Simulation summary

formula  symmetry  system  theory  remark  volume per atom [A^3/atom]  observed
Sc2Te2.688S0.312  Fddd  random alloy  r2SCAN+rVV10  -  28.8  -
Sc0.369Y0.631N  Fm-3m  randomly substituted solid solution  r²SCAN  -  13.5  -
Ti3O3N2  Cmcm  -  r²SCAN  -  11.4  -
Fe0.5Sc0.5F3  R-3c  randomly substituted solid solution  r2SCAN+U  -  14.1  -
Sr-Pd-Ga compound Sr2PdGa  R3m  -  r2SCAN+rVV10  -  33.3  -
Hf0.9Ti0.1S3  P21/m  randomly substituted solid solution  r2SCAN+rVV10  -  20.3  -
Ba2CuF6 (barium copper fluoride)  Cmce  -  r²SCAN  -  15.2  volume = 15.09 Å³/atom (diffraction)
CuAu-ordered Ga0.5Al0.5N  -  -  r²SCAN  -  10.9  -
Ti3.75Mn1.25Ge3  P63/mcm  randomly substituted solid solution  r²SCAN  -  15.7  -
CuSc0.633Ga0.367O2  R-3m  randomly substituted solid solution  r²SCAN  -  12.0  -
BiRu2O6 (bismuth ruthenium oxide)  P-31m  -  r²SCAN  -  12.8  -
Ag0.733Cu0.267AlO2  R-3m  randomly substituted solid solution  r²SCAN  -  10.7  -
Al0.367Ga0.633N  P63mc  random alloy  r²SCAN  -  11.0  -
MgCo6P4 (magnesium cobalt phosphide)  P-6m2  -  r²SCAN  -  11.2  volume = 11.62 Å³/atom (diffraction)
Pb2SeBr2  R-3m  -  r2SCAN+rVV10  -  32.5  -
GdV0.75Cr0.25O3  Pnma  randomly substituted solid solution  r2SCAN+U  -  11.4  -
Ir0.75Ti0.25O2  P42/mnm  randomly substituted solid solution  r²SCAN  Its Ir was calculated without spin, though such an ion may have a moment. In our three tests the state with spin was the lower, so these values may be a wrong state's  10.6  -
BaZr0.25Nb0.75O3  Pm-3m  randomly substituted solid solution  r²SCAN  -  14.1  -
Mg0.65Zn0.35WO4  P2/c  randomly substituted solid solution  r²SCAN  -  10.9  -
CaCu2P2 (calcium copper phosphide)  I4/mmm  -  r²SCAN  -  15.5  -
sodium hexachloropalladate(IV)  R-3  -  r2SCAN+rVV10  -  22.9  -
V0.25Ti0.75O2  Pnma  randomly substituted solid solution  r2SCAN+U  -  11.3  -
LaLu0.375Sc0.625O3  Pnma  randomly substituted solid solution  r²SCAN  -  13.8  -
UTeS  Pnma  -  r²SCAN  -  25.0  -